Computed values

formula	symmetry	system	method	remark	result	expt.
SrMgZn<sub>2</sub>	Amm2, no. 38	-	PBEsol	-	polycrystalline Poisson's ratio ν (Hill average) 0.309; polycrystalline longitudinal sound velocity 3.510 km s⁻¹; transverse sound velocity v<sub>t</sub> of the polycrystalline aggregate 1.845 km s⁻¹; Debye temperature (elastic) 212.6 K	-
RuRh<sub>2</sub>Ag	P3m1, no. 156	constrained to the RuCo<sub>2</sub>Ag lattice	r²SCAN	without LO-TO splitting	maximum zone-center phonon frequency (no LO-TO splitting) 304 cm⁻¹	-
Ti<sub>2</sub>PdSb<sub>3</sub>	P-4m2, no. 115	constrained to the Hf<sub>2</sub>PdSb<sub>3</sub> lattice	MACE-MPA-0 (machine-learned potential)	-	frequency of the lowest Γ-point optical mode (negative values denote imaginary frequencies) -50.52 cm⁻¹	-
ZnInAsSe	R3m, no. 160	-	PET-OMat-S (machine-learned potential)	-	frequency of the lowest Γ-point optical mode (negative values denote imaginary frequencies) 44.47 cm⁻¹; average lattice thermal conductivity at 300 K 7.596 W m-1 K-1; in-plane (⊥ c) lattice thermal conductivity at 300 K 7.272 W m-1 K-1; lattice contribution to the c-axis thermal conductivity at 300 K 8.243 W m-1 K-1; isotopically pure lattice thermal conductivity κ<sub>pure</sub> at 300 K, averaged over x, y and z 7.676 W m-1 K-1	-
Ti<sub>2</sub>TaMo<sub>3</sub>	Pm, no. 6	-	PET-OMat-S (machine-learned potential)	-	mean atomic volume 16.3 Å3/atom	-
Ca3PdAl3Ge2	P-62m	-	MACE-MPA-0 (machine-learned potential)	-	bulk modulus B 64 GPa	-
MgS	R3m, no. 160	-	PET-OMAD-S (machine-learned potential)	-	mean atomic volume 22.5 Å3/atom	MgS (Fm-3m): volume = 17.61 Å³/atom (diffraction)
tetragonal YC<sub>2</sub>	-	+2% [110] uniaxial strain	CHGNet 0.3.0 (machine-learned potential)	-	mean atomic volume 14.3 Å3/atom	unstrained YC2 (I4/mmm): volume = 13.95 Å³/atom (diffraction)
PdAg<sub>3</sub>Zn<sub>4</sub>	P4/mmm, no. 123	-	r²SCAN	without LO-TO splitting	maximum zone-center phonon frequency (no LO-TO splitting) 176 cm⁻¹	-
Cu<sub>2</sub>HgSiSeTe<sub>3</sub>	Cm, no. 8	-	AM05	doubtful: the gap is so narrow that the bands may be crossed or inverted	computed lowest direct bandgap 0.043 eV	-
LiAlPb<sub>2</sub>O<sub>6</sub>	R3, no. 146	-	SevenNet-l3i5 (machine-learned potential)	-	enthalpy of formation -1.55 eV/atom	-
MgMo<sub>2</sub>Pt<sub>3</sub>	P4/mmm, no. 123	-	HSE06	-	enthalpy of formation -0.47 eV/atom	-
hcp Ru	-	+2% [1-100] uniaxial strain	PET-MAD-S 1.6 (machine-learned potential)	without LO-TO splitting	maximum zone-center phonon frequency (no LO-TO splitting) 228 cm⁻¹	-
HfTa<sub>3</sub>Nb<sub>2</sub>C<sub>6</sub>	P3m1, no. 156	-	PBEsol	without LO-TO splitting	maximum zone-center phonon frequency (no LO-TO splitting) 686 cm⁻¹	-
MoPAs	Cmc21	-	HSE06	-	enthalpy of formation -0.49 eV/atom	-
La<sub>2</sub>PtAl<sub>3</sub>	R-3m, no. 166	-	PBEsol	-	DOS near E<sub>F</sub> (about ±0.2 eV) 0.556 states/eV per atom; Voigt–Reuss–Hill shear modulus 43.42 GPa; Young's modulus (Voigt–Reuss–Hill average) 112.3 GPa; elastic modulus C<sub>11</sub> 146.7 GPa; elastic modulus C<sub>12</sub> 54.52 GPa; elastic modulus C<sub>13</sub> 67.50 GPa	-
CdZn<sub>3</sub>Te<sub>2</sub>Se<sub>2</sub>	Pmm2, no. 25	-	MN15	-	computed band gap E<sub>g</sub> 2.63 eV	-
TaReS<sub>3</sub>Te	P3m1, no. 156	-	r2SCAN+D3(BJ)	doubtful	elastic modulus C<sub>44</sub> 12.25 GPa; polycrystalline Poisson's ratio ν (Hill average) 0.312	-
B<sub>5</sub>PAs<sub>2</sub>Sb<sub>2</sub>	Imm2, no. 44	-	PBEsol	-	enthalpy of formation 0.13 eV/atom	-
Na<sub>2</sub>LaBiS<sub>4</sub>	P2/m, no. 10	uniaxial ε_[100] = +1.5%, ε<sub>⊥</sub> = 0	PBEsol	-	frequency of the lowest Γ-point optical mode (negative values denote imaginary frequencies) 53.33 cm⁻¹; average high-frequency dielectric constant 6.612; polarization-averaged long-wavelength refractive index 2.571	-
V3Mo	C2/m	-	LDA	-	DOS near E<sub>F</sub> (about ±0.4 eV) 1.234 states/eV per atom	-
wurtzite InP	P63mc	-1.6% biaxial strain in the (11-20) plane	PBEsol	-	computed band gap E<sub>g</sub> 0.70 eV	InP (P63mc): band gap = 1.42 eV (nanostructure, 300 K, photoluminescence)
Sc<sub>2</sub>InN<sub>3</sub>	P-3m1, no. 164	under 4 GPa	evGW0@PBEsol	-	computed band gap E<sub>g</sub> 2.27 eV	-
MoRu<sub>2</sub>Ni	P-6m2, no. 187	-	r2SCAN+rVV10	-	computed band gap E<sub>g</sub> 0.00 eV	-